First-principles data

formula; space group; case; theory; remark; result; experimental value
ScPdAs; No. 216; -; LDA (VWN); -; mean electron effective mass 0.21 electron masses; -
SrPdAu4; No. 187; -; PET-OMat-S (machine-learned potential); -; "elastic constant C44 29.63 GPa; Poisson's ratio (Hill average) 0.349; longitudinal speed of sound in a polycrystal 3.269 km/s; transverse speed of sound in a polycrystal 1.574 km/s; elastic Debye temperature 190.3 K"; -
TiSi2C3; No. 156; under 15 GPa; r2SCAN; -; change in volume -6.322 %; -
Zn2Hf2BiSb; Imma; -; HISS; -; volume 21.6 Å³ per atom; -
CaMg2S3; No. 164; -; DD-PBE0; -; calculated smallest direct gap 4.686 eV; -
Ti2Fe; No. 63; -; r2SCAN; -; formation energy -0.12 eV per atom; -
BaIr2Sb2; No. 139; -; LDA; -; lowest optical phonon at the zone centre (negative if imaginary) 72.72 cm⁻¹; -
AlBiO3; No. 12; +1% (001) biaxial strain; r2SCAN; -; lowest optical phonon at the zone centre (negative if imaginary) 70.98 cm⁻¹; -
NiCuSn4; No. 123; [110]–[001] shear strain: +3.6%; r2SCAN; doubtful; energy relative to the unstrained cell 2.142 meV/atom; -
GaTaO4; No. 65; -; HSE06+BSE; -; "binding energy of the lowest direct exciton 0.470 eV; refractive index at 589 nm with excitons 2.240"; -
AcBr2I; No. 63; ε_[010] = +1%, uniaxial; M11-L; -; calculated band gap 3.21 eV; -
alpha-BiFeO3; -; -1% (0001) biaxial strain; PBEsol0; -; "calculated smallest direct gap 4.357 eV; largest spin moment on one atom 4.033 μB; energy relative to the unstrained cell 2.681 meV/atom; mean in-plane stress, positive in tension -3.565 GPa"; unstrained BiFeO3 (perovskite, R3c): ordered moment = 3.7 μB (for Fe, neutron diffraction)
Na2BaPtO4; No. 119; -; AM05; -; calculated band gap 0.00 eV; -
Cu2SbPS8; No. 5; -; r²SCAN+D3(BJ); -; volume 24.6 Å³ per atom; -
Sn2Ge3Se2Te3; No. 160; -; SCAN0; -; calculated band gap 0.97 eV; -
GdTaO4; No. 13; +2% biaxial strain in (001), no Poisson relaxation; PBEsol+SOC; -; net magnetic moment 1.16 μB per atom; unstrained GdTaO4 (C2/c): saturation moment per atom = 1.147 μB (powder, saturating magnetisation at 2 K and 9 T)
TaNi5Al4; No. 123; -; MS0; -; volume 12.1 Å³ per atom; -
FrPbF3; No. 161; -; r2SCAN; -; volume 22.7 Å³ per atom; -
TiPt2Se5Te; No. 8; under 3 GPa; rVV10; -; lowest optical phonon at the zone centre (negative if imaginary) 46.51 cm⁻¹; -
CsScGeBr6; No. 149; under 2 GPa; HSE06; -; calculated smallest direct gap 3.468 eV; -
YNi2P2; P-3m1; -; SCAN+rVV10; -; formation energy -1.02 eV per atom; -
Cu4Zn2Sn2Se7S; P1; at 1.5 GPa; PET-MAD-S 1.6 (machine-learned potential); -; volume 22.2 Å³ per atom; -
LaTiNi2Zn; No. 119; -; OFR2; -; density of states within about 0.2 eV of the Fermi level 1.163 states/eV per atom; -
Ta2GaC; No. 166; -; r2SCAN; -; "resistivity times mean free path, ρλ (in the basal plane) 10.44 10⁻¹⁶ Ω m²; resistivity times mean free path, ρλ (along c) 12.37 10⁻¹⁶ Ω m²; energy relative to the R3m structure 110.8 meV/atom"; -